First-principles data

- CuNa₂F₄ in No. 14, neutral missing F atom (v_F) (3-fold site), 28-atom cell, from the pure elements: SevenNet-0 (machine-learned potential) formation energy 2.88 eV
- (010)-oriented RuCoNa₂O₄ surface in No. 12, 6.1 Å film: DFT (PBE) (remark: doubtful) net magnetic moment 0.56 μB/atom
- Zn₂SSe in No. 156: HSE06@PBE theoretical band gap 2.64 eV
- SbGaSe₂S in No. 6: r2SCAN+rVV10 (remark: doubtful: it includes the strain energy of another functional's geometry) formation energy -0.43 eV/atom
- Fe₂GeSi in No. 31: DFT (PBEsol) formation energy -0.29 eV/atom
- GaS (gallium(II) sulfide) in No. 166, sheet, 2 layers: PBE+D3(BJ) mean distance to the nearest neighbour 2.345 Å, height between the outermost atoms 12.33 Å, mean spacing of the layers 7.703 Å
- PtCu2 in P-3m1: MEAM (force field) volume 13.2 Å³/atom
- (112̄0)-oriented hexagonal indium(III) nitride surface, 9.0 Å film: AM05 ionization energy 5.31 eV
- (001)-oriented ε-iron monosilicide surface in No. 198, 8.8 Å film: r2SCAN meta-GGA (remark: doubtful: it includes the strain energy of another functional's geometry) surface energy 2.72 J/m2
- AlInSb₂ in No. 115, neutral missing Al atom (v_Al), 32-atom cell: r2SCAN meta-GGA mean outward shift of the defect site's first shell of neighbours -0.254 Å, largest shift of a host atom 0.289 Å
- O1-nickel dioxide in No. 164, sheet, 3 layers: DFT-LDA theoretical band gap 0.82 eV
- (101)-oriented Fe₂KAs₂ surface in No. 139, 3.6 Å film: DFT (PBEsol) net magnetic moment 0.87 μB/atom
- AlIn₅Sb₆ in No. 1: LAK theoretical widest gap near the Fermi level 0.274 eV, theoretical gap between filled and empty levels 0.274 eV
- white tin (tin), (110) face, 10.3 Å film: DFT (PBEsol) density of states within about 0.2 eV of the Fermi level 0.621 states/eV per atom
- Ge₂TeSSe₂, neutral antisite S on the Ge sublattice (S_Ge) (next to 2 S and 4 Se) in a sheet, 36-atom cell: DFT (PBE) work function 5.29 eV
- Sn₂SiGe₃ in No. 36: DFT (PBE) theoretical band gap 0.00 eV
- HfGe₂ (hafnium digermanide) in No. 63, (001) face, 3.7 Å film: DFT-LDA mean distance to the nearest neighbour 2.587 Å, distance between the film's outermost nuclei 2.295 Å, shortest distance between two atoms 2.484 Å
- TiZrSn₂O₆ in No. 160: DFT (PBEsol) highest zone-centre vibration of the computed cell 784.8 cm⁻¹, hole mass (harmonic mean over directions) 0.684 m_e, shear modulus (Hill average) 42.42 GPa, Young's modulus (Hill average) 114.0 GPa, elastic constant C11 229.7 GPa, elastic constant C12 118.9 GPa
- YAlO₃ (yttrium orthoaluminate) in No. 167, (112̄0) face, 10.6 Å film: DFT (PBEsol) electron affinity 2.45 eV
- alpha-germanium monoselenide in No. 62, sheet, 2 layers: DFT-LDA electron affinity 3.83 eV; vs experiment: GeSe (Pnma): electron affinity 4.27 eV (ionisation energy less the band gap)
- (0001)-oriented Co₉NbTa₂ surface in No. 164, 12.6 Å film: PET-OMat-S (machine-learned potential) surface energy 2.41 J/m2
- PtRh in No. 166, neutral missing Pt atom (v_Pt), 32-atom cell: WC density of states within about 0.4 eV of the Fermi level 1.519 states/eV per atom
- Ga₂TeSe, neutral antisite Se on the Ga sublattice (Se_Ga) (next to 1 Ga and 3 Se) in a sheet, 36-atom cell, from the pure elements: DFT (PBE) formation energy 2.21 eV
- W₄S₃O₅, neutral missing S atom (v_S) (site 1 of 2) in a sheet, 36-atom cell: PBEsol0 (remark: doubtful) ionization energy 6.06 eV
- (110)-oriented TiZrN₂ surface in No. 123, 8.9 Å film: DFT (PBEsol) work function 2.23 eV
- SiGe₃N₄O₂ in No. 1, C incorporated on the N sublattice (C_N) (site 2 of 4), 1 in 12: DFT (PBE) lattice constant a 5.144 Å, lattice constant b 5.495 Å, lattice constant c 5.472 Å, mean distance from the doped site to its 3 nearest neighbours 1.883 Å, change in volume per atom 1.203 %
- GaAl3Sb2As2 in Pm: r2SCAN meta-GGA density 4.347 g/cm³, mean distance to the nearest neighbour 2.517 Å, lattice constant a 6.878 Å, lattice constant b 4.180 Å, lattice constant c 7.229 Å, β of the conventional cell 90.03 °
- NbHf₂AlO₈ in No. 82: r2SCAN meta-GGA density 8.027 g/cm³, mean distance to the nearest neighbour 1.888 Å, lattice constant a 4.918 Å, lattice constant c 10.35 Å, mean distance from Hf to its 8 nearest neighbours 2.185 Å
- AlGa₃InP₄As in No. 8: DFT-LDA (remark: doubtful: it includes the strain energy of another functional's geometry) energy of mixing from Ga4AlP4As and In4AlP4As in the Cm structure 5.447 meV/atom
- Ta6SnPb in Pm-3, Ga substituting for Pb, 1 in 4: DFT (PBEsol) (remark: doubtful) density of states within about 0.4 eV of the Fermi level 0.934 states/eV per atom
- Bi₂O₂Se (bismuth oxyselenide) in No. 139, (101) face, 7.5 Å film: DFT (PBE) ionization energy 4.75 eV; vs experiment: Bi2O2Se (I4/mmm): ionisation energy 5.1 eV (n-type, valence band level)
- Co in Fm-3m: DFT (PBE) density of states within about 0.2 eV of the Fermi level 1.178 states/eV per atom, mean Fermi velocity 3.730 10⁵ m/s, spin polarisation near the Fermi level -73.53 %, largest spin moment on one atom 1.738 μB; vs experiment: Co (cubic close-packed (fcc), nanocrystalline, Fm-3m): ordered moment 1.8 μB (film, 21.6 nm, for Co, 300 K, SQUID magnetometry)